Calculated properties

1. ZrMoSiN in #160: MACE-MPA-0 (machine-learned potential) Voigt–Reuss–Hill shear modulus 35.75 GPa, VRH Young's modulus 95.34 GPa, elastic constant C11 194.0 GPa, elastic constant C12 91.77 GPa, elastic constant C13 86.73 GPa, elastic constant C33 80.58 GPa
2. BaSnCO in #156: DFT-PBEsol (remark: doubtful) enthalpy of formation -0.61 eV atom⁻¹
3. GeSb₂S₄ in #119: LAK V/N 24.3 Å3/atom
4. ordered Ge₁.₅Si₁.₅N₄ in #146, strained +3% in shear between [0001] and [112̄0]: DFT-PBEsol electron effective mass 0.36 m₀
5. Al₃P₂As in #156, uniaxial strain ε = +0.75% along [0001]: DFT-PBE elastic strain energy 0.511 meV atom⁻¹, uniaxial stress (+ tensile, − compressive) 1.030 GPa
6. WRuO4 in P-6m2: hybrid DFT (HSE06) theoretical band gap 0.00 eV
7. 4H-ZnS, +0.8% equibiaxial strain in (0001): MACE-MPA-0+D3(BJ) (machine-learned potential) elastic strain energy 1.230 meV atom⁻¹, average in-plane normal stress (+ tensile, − compressive) 1.243 GPa
8. MgFeF₄ in #65, uniaxial strain ε = -2.25% along [001]: DFT-PBEsol net magnetization 0.67 μB/atom
9. GeSi7 in R3m, +1.5% uniaxial strain along [0001]: Tersoff (force field) elastic strain energy 2.346 meV atom⁻¹, uniaxial stress (+ tensile, − compressive) 2.465 GPa
10. ordered Ga₀.₅Al₀.₅Sb in #12, +2% equibiaxial strain in (001): revPBE (remark: doubtful: the k-mesh, or the interpolation on it, may be too coarse) electronic DOS in a window of about ±0.2 eV centered on the Fermi energy 0.366 states/eV per atom, average band velocity magnitude at EF 9.325 10⁵ m/s
11. HfN in #225, fixed TiN cell: CHGNet 0.3.0 (machine-learned potential) Voigt–Reuss–Hill shear modulus 121.9 GPa, VRH Young's modulus 345.6 GPa, elastic constant C11 1159 GPa, elastic constant C12 462.8 GPa, elastic constant C44 49.23 GPa, ν_VRH 0.417 [lab value: unstrained HfN (cubic, Fm-3m): shear modulus 202 GPa, Poisson's ratio 0.25; unstrained HfN (rock salt, Fm-3m): Young's modulus 411 GPa]
12. ordered Sc₀.₈Al₀.₂N in #166, -2.4% equibiaxial strain in (0001): DFT-PBEsol elastic strain energy 21.07 meV atom⁻¹, average in-plane normal stress (+ tensile, − compressive) -13.68 GPa
13. GeSi₂O₆ in #5, strained +1.5% in shear between [100] and [010]: HSE06@PBE theoretical band gap 6.49 eV
14. AsI3, sheet, +0.5% biaxial strain in its plane: PBE+D3(BJ) theoretical band gap 2.27 eV
15. zinc-blende HgSe in F-43m, -1.2% biaxial strain in the (111) plane: DFT-PBE (remark: without LO-TO splitting) maximum zone-center phonon frequency (no LO-TO splitting) 115 cm-1 [lab value: unstrained HgSe (F-43m): highest zone-centre phonon 132 cm⁻¹ (far-infrared reflectivity)]
16. Sb₂WO₆ in #41: rSCAN (remark: doubtful: it relaxed to a cell whose proportions differ from the given one's by over 8%) V/N 13.9 Å3/atom [lab value: Sb2WO6 (P-1): volume 14.04 Å³/atom (295 K, diffraction)]